At the DFT (r2SCAN) level, TaNb₃ [P2/m] (on the lattice of TaMo3) shows a resistivity at 300 K of 15 μΩ cm.
According to DFT (PBEsol), HfGe2 [Fddd] (on the lattice of TiGe2) has a resistivity at 300 K of 9 μΩ cm. Experimentally, unstrained HfGe2 (Cmcm) has a resistivity of 170 μΩ cm (polycrystal, 293 K, four-probe).
At the DFT (r2SCAN) level, Nb₃C [Cmcm] shows a resistivity at 300 K of 27 μΩ cm.
At the DFT (r2SCAN) level, CaLiAuAl [Cmc2₁] (on the lattice of CaMgAuAl) shows a resistivity at 300 K of 26 μΩ cm.
At the DFT (r2SCAN) level, BaMgGa [P4/nmm] (on the lattice of BaMgSi) shows a resistivity at 300 K of 62 μΩ cm.
At the DFT (r2SCAN) level, BaNiGe [P4/nmm] shows a resistivity at 300 K of 41 μΩ cm.
According to DFT (PBEsol), TiMo₇ [Im3̄m] has a resistivity at 300 K of 5 μΩ cm.
At the DFT (PBEsol) level, Ge₃C [R3m] (-1.5% uniaxial strain along [11-20]) shows a resistivity at 300 K of 55 μΩ cm.
At the DFT (r2SCAN) level, BaTaO₃ [Pm3̄m] (on the lattice of BaScO3) shows a resistivity at 300 K of 15 μΩ cm.
According to DFT (PBEsol), IrRh₂Zn [I4̄m2] has a resistivity at 300 K of 11 μΩ cm.
At the DFT (r2SCAN) level, Ti₂ZnAl₃ [Cmmm] shows a resistivity at 300 K of 15 μΩ cm.
At the DFT (PBEsol) level, BaRuCoAs₂ [I4̄m2] shows a resistivity at 300 K of 39 μΩ cm.